Simulation summary

formula	space group	case	experiment	functional	remark	result
GaInSSe	-	2D sheet	-	vdW-DF-cx	doubtful	E_vac − E_CBM 4.9 eV
BrNZn2	-	2D sheet, lattice fixed to that of Zn2NCl	-	GGA-PBE	-	computed direct gap E_g,dir 0.569 eV
WC-type MoN	-	(0001) biaxial strain, ε = -3%	-	GGA-PBE	without LO-TO splitting	top zone-centre optical mode 519 cm-1
NbHf3Se2Te6	P3m1	-	-	LDA	doubtful: it includes the strain energy of another functional's geometry	enthalpy of formation -0.7 eV/atom
Cu2InO4Sc	P-3m1, trigonal	-	-	GGA-PBE	doubtful	hole effective mass m_h* harmonically averaged over directions 2.015 m₀
TaNbSe5	Amm2	-	-	LDA	-	computed VBM–CBM gap 0.0 eV
Bi3Fe4GdO12	Pm, monoclinic	-	-	PBE+U	-	maximum atom-resolved spin moment 6.840 Bohr magnetons
AlIn2N3	I-4m2, tetragonal	-	-	GGA-PBEsol	-	volumetric mass density 6.062 g/cc; mean nearest-neighbour (NN) spacing 2.037 Å; a-axis lattice constant 3.371 Å; c-axis length 14.40 Å; mean distance between the indium site and the 4 closest atoms 2.144 Å
GeNi3RuSi3	Pm, monoclinic	-	-	PET-OMat-S (machine-learned potential)	-	B_0 170 GPa
Ca2Co2CuO5	C2, monoclinic	-	-	PBE+U	-	total magnetic moment per atom 0.6 μB per atom
AlAs3Ga2	Imm2, orthorhombic	(001) biaxial strain, ε = +1.5%	-	GGA-PBEsol	-	computed direct gap E_g,dir 0.652 eV
MnCl3	R3	-	-	rVV10	doubtful: the gap is so narrow that the bands may be inverted	hole effective mass m_h* harmonically averaged over directions 4.087 m₀
C6Si5Zr	P3m1, trigonal	-	-	r²SCAN	-	m_e* 0.83 m₀
HfO6Sr2Ti	P4/mmm, tetragonal	-	-	PBE+U	-	cell volume per atom 13 A^3/atom
fcc Ir	-	P = 4 GPa	Ir (Fm-3m) at ambient pressure: volume 14.15 Å³/atom (diffraction)	r²SCAN	-	cell volume per atom 14 A^3/atom
InAlO3	C2/m	-	-	MACE-MPA-0 (machine-learned potential)	-	enthalpy of formation -2.3 eV/atom